Simulation summary

| Crystal | Symmetry | experimental value | Theory | Volume [Å^3/atom] |
|---|---|---|---|---|
| InGa₅TeSe₂S₃ | Cm, no. 8 | - | r2SCAN+D3(BJ) | 25.0 |
| LaScPt₂Ge₂ | P3̄m1, no. 164 | - | PET-OMat-S (machine-learned potential) | 20.1 |
| cubic BTO | Pm3̄m, no. 221 | volume 13.61 Å³/atom (diffraction) | DFT (PBEsol) | 12.5 |
| ZnHfN₂ | R3̄m, no. 166 | - | r2SCAN meta-GGA | 13.7 |
| Ga₂AlAs₃ | Cc, no. 9 | - | r2SCAN meta-GGA | 22.8 |
| Fe13InGa2 | Amm2 | - | r2SCAN meta-GGA | 12.6 |
| BaSr₃Bi₂S | I4mm, no. 107 | - | DFT (PBEsol) | 37.8 |
| La₄Cu₆ZnCdSn₈ | I4̄2m, no. 121 | - | r2SCAN meta-GGA | 22.2 |
| Hf₅Zn₃ | P4/mmm, no. 123 | - | r2SCAN meta-GGA | 19.1 |
| Ca₄TeSF₄ | Cmmm, no. 65 | - | PET-MAD-S 1.6 (machine-learned potential) | 18.2 |
| Ca2MoO5 | I4mm | - | r2SCAN+rVV10 | 15.7 |
| SrCuGaSi₂ | I4̄m2, no. 119 | - | r2SCAN meta-GGA | 18.4 |
| Sc₃Zn₄Al₂ | C2/m, no. 12 | - | PET-OMAD-S (machine-learned potential) | 17.2 |
| Ni3In4 | C2/m | - | MACE-MPA-0 (machine-learned potential) | 18.5 |
| CdSn3Te4 | Pm-3m | - | r2SCAN meta-GGA | 31.1 |
| Zr2Pt2GaBi | I-42d | - | r2SCAN meta-GGA | 21.4 |
| MgNb₂Ir₂ | P4/mbm, no. 127 | - | PET-OMat-S (machine-learned potential) | 17.6 |
| K2NaTiOF5 | I4mm | - | DFT (PBEsol) | 14.4 |
| CaIn₂Te₄ | I422, no. 97 | - | DFT (PBEsol) | 32.6 |
| VPt₂SSe₅ | Cm, no. 8 | - | rVV10 | 21.5 |
| Ni₂AgIn₂ | P3m1, no. 156 | - | DFT (PBEsol) | 16.6 |
| VPd6Cu5 | Cmmm | - | DFT (PBEsol) | 13.1 |
| K₂Mg₂AsBi | P4mm, no. 99 | - | DFT (PBEsol) | 29.6 |
| Co3Si | Cmcm | - | CHGNet 0.3.0 (machine-learned potential) | 10.8 |
| CuInSbS4 | Imma | - | BEEF-vdW | 22.2 |
| CoPd6Sb | P4/mmm | - | DFT (PBEsol) | 14.8 |
| CoNiAu₂Sn₈ | I4/mmm, no. 139 | - | vdW-DF3-opt1 | 22.4 |
| Ta3Nb5 | P4/mmm | - | DFT (PBEsol) | 17.6 |
| ordered YP₀.₇₅Sb₀.₂₅ | Cmmm, no. 65 | - | PET-MAD-S 1.6 (machine-learned potential) | 24.6 |
| Cd₂Zn₂S₃Se | Cm, no. 8 | - | DFT (PBEsol) | 22.6 |
| ordered Sn₀.₅Si₂.₅C | P4̄2m, no. 111 | - | r2SCAN meta-GGA | 15.5 |
| HfTiNbPd | P4mm | - | DFT (PBEsol) | 17.2 |